DFT results

crystal; symmetry; case; measured; method; remark; result
barium manganese oxide (BaMnO₃); P6̄m2, #187; -; BaMnO3 (P63/mmc): volume 13.03 Å³/atom (diffraction); r²SCAN; -; volume 12.9 Å³/atom
iron aluminum silicide (Fe₂AlSi); P2₁, #4; -; -; r²SCAN; -; "largest atomic moment 1.88 μB; magnetisation 0.80 T; size of the spin polarisation at Fermi level 54 %; lead of parallel spins over the best other order 50 meV per magnetic atom"
Ba2FeRh4B4; Fmmm; -; -; r²SCAN; -; "largest atomic moment 2.45 μB; magnetisation 0.00 T; size of the spin polarisation at Fermi level 0.00 %; lead of parallel spins over the best other order -54 meV per magnetic atom"
Nb₄V₁₂BeSiB₈; P4/mcc, #124; (001) surface plane; -; r²SCAN; -; work function 4.67 eV
CsAgMoS4; P4/n; -; -; r2SCAN+rVV10; -; formation energy -0.79 eV/atom
silver rhodium hafnium oxide (Ag₃RhHfO₅); P1̄, #2; -; -; r2SCAN+rVV10; the magnetic order is undecided; "largest atomic moment 0.21 μB; magnetisation 0.03 T; size of the spin polarisation at Fermi level 70 %; lead of parallel spins over the best other order 2 meV per magnetic atom"
barium ruthenium oxide (Ba₂RuO₆); Cm, #8; -; -; r²SCAN; -; computed band gap 0.00 eV
silver titanium niobium sulfide (Ag₂TiNbS₄); P3, #143; -; -; r2SCAN+rVV10; -; volume 18.6 Å³/atom
lithium copper vanadium oxide (LiCu₂VO₄); I4̄2m, #121; -; -; r2SCAN+U+rVV10; -; density 4.64 g/cm³
zirconium titanium oxide (Zr₃TiO₆); R3, #146; -; -; HSE; -; computed band gap 0.00 eV
Heusler Pd₂MnAl; -; -; -; r²SCAN; -; "shear modulus 40 GPa; Young's modulus 111 GPa"
beryllium nickel oxide (Be₄NiO₅); R3m, #160; -; -; r²SCAN; -; "density 3.90 g/cm³; energy above competing phases 99 meV/atom; cohesive energy 5.92 eV/atom"
erbium lutetium carbide (Er₂LuC₂); R3̄m, #166; -; -; r²SCAN; -; volume 19.9 Å³/atom
cobalt fluoride (CoF₂); P3̄1m, #162; -; -; r2SCAN+U; -; net magnetic moment 0.33 μB/atom
bismuth nickel aluminum oxide (BiNi₂AlO₆); Pca2₁, #29; -; -; r2SCAN+U+rVV10; -; volume 10.2 Å³/atom
NiCoAlO4; I-42d; -; -; r²SCAN; -; "largest atomic moment 1.63 μB; magnetisation 0.00 T; lead of parallel spins over the best other order -6 meV per magnetic atom"
indium telluride (In₇Te); Fm3̄m, #225; -; -; derived from ABINIT (r2SCAN) and from the RPA on formation and cohesion (on r2SCAN's orbitals); -; disagreement between the RPA's formation energy and the functional's 0.01 eV per atom
MgZr(SO₄)₃; R3c, #161; -; -; diffusion Monte Carlo on cohesion (with LDA's fixed nodes); -; cohesive energy by diffusion Monte Carlo 4.96 eV per atom
AgMn2GaTe4; C2; -; -; HSE; -; computed band gap 1.40 eV
V2MoS6; C2/m; -; -; r2SCAN+rVV10; -; net magnetic moment 0.00 μB/atom
niobium manganese zinc silicide (Nb₃Mn₃ZnSi₂); Pnma, #62; (011) surface plane; -; r²SCAN; -; work function 4.39 eV
CrMnAsF; P4/nmm, #129; -; -; r2SCAN+rVV10; -; formation energy -1.20 eV/atom
copper indium oxide (CuInO); Pc, #7; -; -; r²SCAN; -; "density 7.87 g/cm³; cohesive energy 4.02 eV/atom; states at Fermi level 0.104 per eV per atom"
Fe8N; I4/mmm; -; ordered moment 2.8 μB (α'', powder, for Fe, 298 K, average over Fe sites, approximate, neutron diffraction), saturation magnetisation 2.3 T (α'', bulk material); r²SCAN; -; "largest atomic moment 3.02 μB; magnetisation 2.43 T; size of the spin polarisation at Fermi level 39 %"